Simulation summary

compound  symmetry  system  measured  method  result
wurtzite-derived beryllium silicon nitride  -  -2.4% [010] uniaxial strain  -  HSE06@PBE  calculated smallest direct gap 6.625 eV
RbKSnCl$_6$ (rubidium potassium tin chloride)  I$\bar{4}$  -  -  RS-DDH+SOC  calculated smallest direct gap 5.570 eV
Cu2 Hg1 S4 Si1  I$\bar{4}$2m  at 6 GPa  -  HSE06  calculated smallest direct gap 1.853 eV; hole mass (harmonic mean over directions) 0.587 m_e
Al3 As6 Ga4 Sb1  R3m  -  -  HSE06  calculated smallest direct gap 0.748 eV
C2H6Hg2O6S2  C2/c  -  -  r2SCAN+D4  calculated smallest direct gap 3.506 eV
Ba$_2$ZnS$_3$ (barium zinc sulfide)  Pnma  +1.6% biaxial strain parallel to (001), zero out-of-plane strain  unstrained Ba2ZnS3 (Pnma): band gap = 3.18 eV (powder, optical absorption spectrum)  PBEsol  calculated smallest direct gap 1.856 eV
C1 Cu1 N1 Te1  P6$_3$mc  -  -  LDA  calculated smallest direct gap 1.350 eV
Sr$_2$TiPbO$_6$ (strontium titanium lead oxide)  R$\bar{3}$  -  -  CAM-B3LYP  calculated smallest direct gap 6.504 eV
Pb2 S2 Se1 Zn1  Cmc2$_1$  biaxially strained by -1.5% in the (001) plane  -  HSE06  calculated smallest direct gap 2.241 eV
Mg$_3$Nb$_2$O$_8$ (magnesium niobium oxide)  C2/m  -  -  HSE06  calculated smallest direct gap 6.066 eV; median energy of the optical transitions 9.982 eV
Sc$_4$InGa$_2$N$_7$ (scandium indium gallium nitride)  R$\bar{3}$m  at 4.5 GPa  -  PBEsol  calculated smallest direct gap 1.488 eV
Al2 As2 In3 P3  Cm  -  -  PBEsol  calculated smallest direct gap 0.981 eV
aluminum selenide  Pna2$_1$  -  Al2Se3 (wurtzite, P63mc): band gap = 3.1 eV (298 K)  evGW0@PBEsol  calculated smallest direct gap 1.883 eV
MgZn$_3$S$_4$ (magnesium zinc sulfide)  P$\bar{4}$3m  -  Zn0.75Mg0.25S (alloy, P63mc): band gap = 3.95 eV (film, 300 K, optical transmission)  PBEsol  calculated smallest direct gap 2.296 eV
S1 Se1 Si1  P2$_1$/c  +2% [001] uniaxial strain  -  LDA  calculated smallest direct gap 2.380 eV
Ga-Al-Bi compound GaAl$_2$Bi$_3$  P3m1  in the unit cell of GaAl$_2$Sb$_3$  -  r2SCAN0  calculated smallest direct gap 0.998 eV
NaHgSe  C2/m  +1% uniaxial strain along [001]  -  HSE06  calculated smallest direct gap 1.986 eV; hole mass (harmonic mean over directions) 0.472 m_e
Br1 Ca4 Cl1 H6  C2/m  +3% [010] uniaxial strain  -  PBEsol  calculated smallest direct gap 1.568 eV
Mg2SnSiN4  I-42m  at 1.5 GPa  -  DD-r2SCANH  calculated smallest direct gap 3.885 eV
AgYS$_2$ (silver yttrium sulfide)  Amm2  -  -  HSEsol  calculated smallest direct gap 2.647 eV
Ge4 N8 Pb1 Si1  I$\bar{4}$  -0.8% [001] uniaxial strain  -  HSE06  calculated smallest direct gap 2.861 eV; energy relative to the unstrained cell 0.390 meV/atom; uniaxial stress, positive in tension -1.284 GPa
Mg$_2$SnS$_4$ (magnesium tin sulfide)  I$\bar{4}$2m  biaxially strained by +3.6% in the (100) plane  unstrained Mg2SnS4 (orthorhombic, Pnma): band gap = 2.05 eV (approximate)  B1WC  calculated smallest direct gap 3.465 eV
β-Li3PO4  Pmn21  -  Li3PO4 (Pnma): optical gap = 8.37 eV (single crystal, 78 K, optical absorption edge at K = 100 cm-1)  TPSSh  calculated smallest direct gap 7.432 eV
PbCd3S3Se  R3m  at 6 GPa  -  LAK  calculated smallest direct gap 1.837 eV